MnNaAs (P4/nmm) by DFT-PBE => unit-cell edge length a 4.106 Å, unit-cell parameter c 7.099 Å [lab value: a = 4.199 Å (powder, 14 K, neutron diffraction)]
Al6CuAg (Pmmm), Ni replacing Cu, site fraction 1/4 by DFT-PBE => unit-cell edge length a 2.826 Å, lattice constant b 5.744 Å, unit-cell parameter c 7.816 Å, mean distance between the dopant and its 12 nearest neighbours 2.719 Å, volume change per atom -0.485 %
MoWS4 (P-6m2), In replacing Mo, site fraction 1/4 by r²SCAN+D3(BJ) => unit-cell edge length a 3.241 Å, unit-cell parameter c 12.22 Å, mean distance between the dopant and its 6 nearest neighbours 2.537 Å, volume change per atom 3.359 %
Ge (Ia-3) by DFT-PBE => unit-cell edge length a 7.062 Å, density 5.479 g cm⁻³, mean nearest-neighbour distance 2.477 Å, shortest distance between non-H atoms 2.477 Å [lab value: a = 6.932 Å, density 5846 kg/m³ (δ, cubic, metastable, decompressed from high pressure)]
CrNbW2N4 (P3m1), S replacing N (site 6 of 8), S doping level: 4.17% by DFT-r2SCAN => unit-cell edge length a 2.861 Å, unit-cell parameter c 22.58 Å, mean distance between the dopant and its 6 nearest neighbours 2.326 Å, volume change per atom 1.984 %
SrSi2, (11-20) thin film, around 10 Å in thickness by DFT-PBEsol => unit-cell edge length a 5.036 Å, lattice constant b 6.868 Å, mean nearest-neighbour distance 2.666 Å, thickness d from the bottommost to the topmost atom 8.399 Å
CsCl-type CsH (Pm-3m) by DFT-PBE => unit-cell edge length a 3.848 Å, density 3.902 g cm⁻³, mean nearest-neighbour distance 3.333 Å, shortest nearest-neighbor distance 3.333 Å [lab value: a = 3.82 Å (powder, 100 K); CsH (Fm-3m): density 3.4 g/cm³ (298 K)]
Bi2Te3 (R-3m), P replacing Te (3-fold site), site fraction 1/21 by PBE+D3(BJ) => unit-cell edge length a 4.349 Å, unit-cell parameter c 30.27 Å, mean distance between the dopant and its 3 nearest neighbours 2.740 Å, volume change per atom -1.690 %
ZrHf3SSe7 (Cm) by PBE+D3(BJ) => unit-cell edge length a 13.68 Å, lattice constant b 3.711 Å, unit-cell parameter c 12.83 Å, density 6.993 g cm⁻³, mean nearest-neighbour distance 2.636 Å, lattice angle β of the conventional cell 118.0 degrees
Heusler TiCo2Sn (Fm-3m), Ni substituting for Co, 6.25% Ni by DFT-PBEsol => unit-cell edge length a 6.003 Å, mean distance between the dopant and its 8 nearest neighbours 2.595 Å, volume change per atom -0.019 %
SiC (P63mc), at a (0001) biaxial strain of +3.6% by DFT-PBE => unit-cell edge length a 3.204 Å, unit-cell parameter c 10.09 Å [lab value: unstrained SiC (4H, P63mc): a = 3.073, c = 10.053 Å (300 K, X-ray diffraction)]
Al2Sc2Y3N7 (R3m), S replacing N (site 2 of 7), site fraction 1/21 by DFT-r2SCAN => unit-cell edge length a 3.258 Å, unit-cell parameter c 55.69 Å, mean distance between the dopant and its 6 nearest neighbours 2.502 Å, volume change per atom 3.035 %
Li2CdSiGe2 (R3m) by DFT-PBE => unit-cell edge length a 4.345 Å, unit-cell parameter c 21.24 Å
Ge3Si3N8 (Pm), In replacing Ge (site 3 of 3), site fraction 1/6 by DFT-PBEsol => unit-cell edge length a 7.914 Å, lattice constant b 3.017 Å, unit-cell parameter c 7.917 Å, mean distance between the dopant and its 4 nearest neighbours 2.019 Å, volume change per atom 3.377 %
Ge2Si (Imma) by DFT-PBEsol => unit-cell edge length a 3.954 Å, lattice constant b 3.960 Å, unit-cell parameter c 16.80 Å
GeSi4 (Imma) by DFT-PBE => unit-cell edge length a 3.902 Å, lattice constant b 3.902 Å, unit-cell parameter c 27.59 Å
AlPdY (P31m), Co replacing Pd (9-fold site), site fraction 1/9 by DFT-PBEsol => unit-cell edge length a 7.020 Å, unit-cell parameter c 4.026 Å, mean distance between the dopant and its 9 nearest neighbours 2.789 Å, volume change per atom -1.274 %
InP3 (R-3m), As substituting for P, 4.17% As by DFT-r2SCAN => unit-cell edge length a 7.498 Å, unit-cell parameter c 10.11 Å, mean distance between the dopant and its 2 nearest neighbours 2.323 Å, volume change per atom 0.555 %
AlTlF4 (P4/mmm) by DFT-r2SCAN => unit-cell edge length a 3.638 Å, unit-cell parameter c 6.315 Å, density 6.105 g cm⁻³, mean nearest-neighbour distance 1.980 Å, average bond length from Al to its 6 closest atoms 1.804 Å [lab value: a = 3.62, c = 6.38 Å (H0_8), density 6.09 g/cm³ (tetragonal)]
rhombohedral CsGeBr3, In replacing Ge, site fraction 1/7 by DFT-PBEsol => unit-cell edge length a 7.777 Å, unit-cell parameter c 9.571 Å, mean distance between the dopant and its 6 nearest neighbours 2.830 Å, volume change per atom 0.296 %
GaInSeTe (R3m), Br replacing Se, ε_biaxial = -2.4%, strain plane (0001) in the ordered-cell basis, doping level 1/7 by PBE+D3(BJ) => unit-cell edge length a 3.962 Å, unit-cell parameter c 25.34 Å, mean distance between the dopant and its 3 nearest neighbours 2.825 Å, volume change per atom 0.016 %
Al3InO6 (R3), Ge replacing Al (site 1 of 3), site fraction 1/12 by DFT-PBEsol => unit-cell edge length a 4.995 Å, unit-cell parameter c 13.36 Å, mean distance between the dopant and its 6 nearest neighbours 1.929 Å, volume change per atom 1.624 %
WMoSSe3 (P3m1) by PBE+D3(BJ) => unit-cell edge length a 3.243 Å, unit-cell parameter c 12.59 Å
AgCo (R-3m) by DFT-PBEsol => unit-cell edge length a 2.670 Å, unit-cell parameter c 13.36 Å, density 10.07 g cm⁻³, mean nearest-neighbour distance 2.670 Å, shortest nearest-neighbor distance 2.670 Å